DFT results

At the HSE06@PBE level, RbLiPb$_{2}$Cl$_{6}$ (space group P4/mmm) (under an applied pressure of 3 GPa) shows a calculated band gap of 2.4 eV.

According to r²SCAN+rVV10, ZrCrN$_{2}$ (space group P$\bar{6}$m2) has a density of states within about 0.2 eV of the Fermi level of 0.342 states/eV per atom, a spin polarisation near the Fermi level of 43.72 % and a largest spin moment on one atom of 2.842 μB.

According to PBE, La$_{2}$PN (space group P4/mmm) has a lowest optical phonon at the zone centre (negative if imaginary) of -223.8 cm⁻¹.

According to r2SCAN, Ba$_{2}$AuSbTe$_{4}$ (space group Pmmm) has an energy of formation of -0.8 eV/atom.

In the lab, FeBr2 (P-3m1) shows an ordered moment of 4.2 μB (for Fe, 4.2 K). At the rev-vdW-DF2 level, CdI2-type FeBr2 (space group P-3m1) shows a density of states within about 0.2 eV of the Fermi level of 0.942 states/eV per atom, a mean Fermi velocity of 1.229 10⁵ m/s, a spin polarisation near the Fermi level of -100 % and a largest spin moment on one atom of 3.451 μB.

In experiments on GeO2 (rutile, P42/mnm) at ambient pressure, the band gap is 4.68 eV (10 K, optical absorption). According to GW (G0W0 from PBE), argutite (germanium dioxide) (under an applied pressure of 12 GPa) has a calculated band gap of 4.4 eV.

According to PBE, In$_{5}$PAs$_{4}$ (space group I$\bar{4}$m2) has a volume of 29 Å³/atom.

At the PBE level, RbAgGeF$_{6}$ (space group P3m1) (+1.6% strain along [0001], no Poisson relaxation) shows an energy relative to the unstrained cell of -0.240 meV/atom and a uniaxial stress, positive in tension of 0.248 GPa.

At the PBEsol level, MoAlGe (space group P3$_{2}$12) shows a lattice constant a of 4.804 Å, a lattice constant c of 6.665 Å, a density of 7.314 g/cm³, a mean distance to the nearest neighbour of 2.614 Å, a shortest distance from Ge to its first shell of neighbours of 2.612 Å and a longest distance from Ge to its first shell of neighbours of 2.788 Å.

According to PBEsol, Ga$_{5}$AlP$_{6}$ (space group P3m1) (+1% strain along [1$\bar{1}$00], no Poisson relaxation) has a calculated band gap of 1.2 eV.

According to PBE, MnCoSn$_{4}$ (space group I422) (remark: not the ground state) has a net moment of 0.5 μB/atom.

As measured, unstrained CaAl2Ge2 (P-3m1) has a = 4.175, c = 7.173 Å (powder, X-ray diffraction). At the PBE level, CaAl$_{2}$Ge$_{2}$ (space group P$\bar{3}$m1) (uniaxial strain ∥ [0001]: -0.8%) shows a lattice constant a of 4.211 Å, a lattice constant c of 7.102 Å, a density of 3.644 g/cm³, a mean distance to the nearest neighbour of 2.656 Å, a shortest distance from Ca to its first shell of neighbours of 3.047 Å and a longest distance from Ca to its first shell of neighbours of 3.047 Å.

According to r2SCAN, MgHf2Nb (space group Pmm2) has a volume of 21 Å³/atom.

According to PBE, potassium trisulfide (K$_{2}$S$_{3}$) (space group Cmc2$_{1}$) has a mean electron mass of 0.57 m_e.

According to PET-OMat-S (machine-learned potential), TiCuW$_{2}$ (space group R3m) (remark: without LO-TO splitting) has a top optical phonon of 253 cm-1.

At the PBE level, FeNiB (space group Ima2) (biaxially strained by +3.6% in the (001) plane) shows a density of states within about 0.2 eV of the Fermi level of 0.691 states/eV per atom, a spin polarisation near the Fermi level of -47.84 %, a largest spin moment on one atom of 2.218 μB, an energy relative to the unstrained cell of 23.09 meV/atom and a mean in-plane stress, positive in tension of 11.81 GPa.

At the MEAM (force field) level, PdNi$_{3}$ (space group Cmmm) shows a lowest optical phonon at the zone centre (negative if imaginary) of 125.3 cm⁻¹.

At the GLLB-SC level, Zn$_{2}$SSe (space group P3m1) (biaxially strained by +3% in the (0001) plane) shows a calculated band gap of 2.6 eV.

According to PBE+D3(BJ), ordered W0.5Mo0.5PBr (space group P-6m2) (fixed WMoP2Cl2 cell) has a mean distance to the nearest neighbour of 2.542 Å and a mean distance from the Br site to its 3 nearest neighbours of 2.634 Å.

At the PBEsol level, orthorhombic barium bromide (under an applied pressure of 2 GPa) shows a longest distance from Ba to its first shell of neighbours of 3.572 Å and a change in volume of -5.806 %.

At the MACE-MPA-0 (machine-learned potential) level, HfTi$_{4}$N$_{5}$ (space group Immm) (under an applied pressure of 8 GPa) shows a volume of 10 Å³/atom.

At the r2SCAN level, TaNb2VO10 (space group Pm) (at 4.5 GPa) shows a lattice constant a of 3.747 Å, a lattice constant b of 3.657 Å, a lattice constant c of 12.63 Å, a density of 5.582 g/cm³, a mean distance to the nearest neighbour of 1.859 Å and a shortest distance from Ta to its first shell of neighbours of 1.889 Å.

According to optB88-vdW, delafossite PtCoO$_{2}$ (remark: doubtful) has a density of states within about 0.2 eV of the Fermi level of 0.184 states/eV per atom.

According to PBEsol, Fe$_{2}$CoPt (space group Cmmm) has a density of 12.40 g/cm³, a mean distance to the nearest neighbour of 2.578 Å, a lattice constant a of 5.186 Å, a lattice constant b of 7.213 Å, a lattice constant c of 2.618 Å and a mean distance from the Pt site to its 12 nearest neighbours of 2.587 Å.

At the PET-MAD-S 1.6 (machine-learned potential) level, KLi$_{2}$BN$_{2}$ (space group I4/mmm) shows an energy of formation of -0.9 eV/atom.

According to PBEsol, baddeleyite-type hafnium oxide has a mean electron mass of 1.26 m_e.

At the MACE-MPA-0+D3(BJ) (machine-learned potential) level, InScZnO$_{4}$ (space group R3m) (uniaxial strain ∥ [1$\bar{1}$00]: -1.5%) shows a volume of 13 Å³/atom.

At the MACE-MPA-0 (machine-learned potential) level, Li$_{2}$AgAl$_{3}$O$_{6}$ (space group C2/m) (biaxially strained by -1.6% in the (001) plane) shows an energy relative to the unstrained cell of 3.939 meV/atom and a mean in-plane stress, positive in tension of -4.292 GPa.

At the PW91 level, Li5CdAg6Sn4 (space group Fmm2) (-2% uniaxial strain along [001]) shows a density of states within about 0.4 eV of the Fermi level of 0.272 states/eV per atom.

At the PBE level, YGaN$_{2}$ (space group P3m1) shows an energy of formation of -0.9 eV/atom.

At the RPBE level, Hf3NbN4 (space group R-3m) (-2% biaxial strain in the (0001) plane) (remark: doubtful) shows a density of states within about 0.2 eV of the Fermi level of 0.358 states/eV per atom.

In the lab, CsCuBr3 (C2221) shows a volume of 30.98 Å³/atom (diffraction). According to PET-OMAD-S (machine-learned potential), CsCuBr3 (space group C2221) has a volume of 29 Å³/atom.